Bi2 S5 (space group P1)
functional: r²SCAN+rVV10
ΔH_f: -0.30 eV per atom

S1 Te2 (space group Pm)
functional: r²SCAN+rVV10
V/N: 31.0 Å3/atom

SrMn2Ge (space group C2/m)
functional: r2SCAN
net spin moment: 0.00 μB per atom

B1 Co2 Tc1 (space group Cmcm)
functional: r2SCAN
net spin moment: 0.87 μB per atom

Cr1 In2 O3 (space group P2_1/c)
functional: r²SCAN+U
site magnetic moment (max.): 2.43 Bohr magnetons
μ_0M: 0.00 T
spin polarization ratio at the Fermi energy (absolute value): 0.00 %
E(lowest non-FM order) − E(FM): -26 meV per magnetic atom

hexagonal ReB2 (space group P63/mmc)
functional: r²SCAN, quasi-harmonic to first order
average linear CTE at 300 K (r2SCAN): 3.9 ppm/K
average linear thermal expansion coefficient from 300 to 1000 K calculated with r2SCAN: 5.4 ppm/K
average Grüneisen parameter at 300 K (r2SCAN): 1.38
(∂P/∂T)_V at 300 K (r2SCAN): 3.93 MPa/K
expt.: linear thermal expansion coefficient 4.5 10⁻⁶/K (in the basal plane, 300 K, high-temperature X-ray powder diffraction)

Rh2 Ti3 (space group I4/mmm)
functional: r2SCAN
net spin moment: 0.00 μB per atom

Ta3C (space group C2/m)
functional: r2SCAN
ΔH_f: -0.46 eV per atom

Al1 B1 Ba1 F2 O3 (space group P-62c)
functional: diffusion Monte Carlo on cohesion (with LDA's fixed nodes, against r²SCAN)
diffusion Monte Carlo correction to the cohesive energy: 0.00 eV per atom

Cs35Au36 (space group P-6m2)
functional: r2SCAN
net spin moment: 0.00 μB per atom

YThMn4Ge4 (space group P4/mmm)
functional: r2SCAN
ΔH_f: -0.59 eV per atom

Co1 Cu1 Fe2 (space group P4/mmm)
functional: r2SCAN
V/N: 11.7 Å3/atom

As3 Ba1 Cu2 Ta1 (space group C2)
functional: r2SCAN
net spin moment: 0.00 μB per atom

Cr1 S2 (space group P-3m1)
functional: r²SCAN+rVV10
site magnetic moment (max.): 2.43 Bohr magnetons
μ_0M: 0.48 T
spin polarization ratio at the Fermi energy (absolute value): 70 %
E(lowest non-FM order) − E(FM): 45 meV per magnetic atom

LaCoGa6 (space group P4/mmm)
functional: r2SCAN
ΔH_f: -0.43 eV per atom

O4 Ru1 Ti1 (space group I4_1md)
functional: r²SCANh
calculated E_g (direct): 1.40 eV
ρ: 5.64 g/cm³
energy relative to the most stable decomposition products: 36 meV per atom

Cu2Ni2O5 (space group C2/m)
functional: r²SCAN+U
site magnetic moment (max.): 1.59 Bohr magnetons
μ_0M: 0.00 T
E(lowest non-FM order) − E(FM): -94 meV per magnetic atom

Co4 In2 Pd2 Sc3 Sn1 (space group Immm), double counting: fixed, bands: r2scan, kelvin: 600
functional: r²SCAN+DMFT at 600 K with a fixed double counting, paramagnetic
energy gap from paramagnetic DMFT: 0.0 eV
largest long-time local moment (z component, paramagnetic DMFT): 0.56 Bohr magnetons
largest equal-time local moment ⟨m_z²⟩^(1/2) from dynamical mean-field theory (DMFT): 1.48 Bohr magnetons

Fe1 Mg1 O12 Sb4 (space group Cmmm)
functional: r²SCAN+U
ρ: 6.18 g/cm³
energy relative to the most stable decomposition products: 0 meV per atom

Mn3RuIr2Si3 (space group Amm2)
functional: r2SCAN
bulk elastic modulus: 192 GPa

Mg3(BO3)(CO3)(OH) (space group P2_1)
functional: HSE06
V/N: 9.2 Å3/atom

orthorhombic Pb3O4 (space group Pbam)
functional: r²SCAN+rVV10
bulk elastic modulus: 38 GPa

Ca1 Ge1 Mn1 O5 (space group C2/c)
functional: r2SCAN
net spin moment: 0.00 μB per atom

Ni2MoO5 (space group Cc)
functional: r²SCAN+U
ρ: 5.65 g/cm³
energy relative to the most stable decomposition products: 92 meV per atom

B2 Ru3 Ti1 (space group Cm)
functional: r2SCAN
ρ: 9.05 g/cm³
energy relative to the most stable decomposition products: -8 meV per atom
E_coh: 6.56 eV per atom
electronic density of states at the Fermi level N(E_F): 0.26 per eV per atom

N4 Si2 Zr1 (space group Pbam)
functional: r2SCAN
ΔH_f: -1.17 eV per atom

Cu2 Na1 O2 (space group C2/m)
functional: LDA+U
GBT spin-spiral twist rate: 272 ° per nm

Mn1 O5 Rh1 Zr1 (space group P2_1/c)
functional: r²SCAN+U
V/N: 10.9 Å3/atom

Br4 K1 Tl1 (space group Pnna)
functional: r²SCAN+rVV10
rigidity modulus: 6 GPa
modulus of elasticity: 15 GPa

(103)-oriented Co1 Cr1 Si2 Sm1 surface (space group P4/nmm)
functional: r2SCAN
work function: 3.89 eV

Ge1 Se3 Tl1 (space group P2_1/c)
functional: r2SCAN
ρ: 5.36 g/cm³
energy relative to the most stable decomposition products: 31 meV per atom
E_coh: 3.06 eV per atom

Mo3 Ni2 Si3 (space group Cmcm)
functional: r2SCAN
ΔH_f: -0.40 eV per atom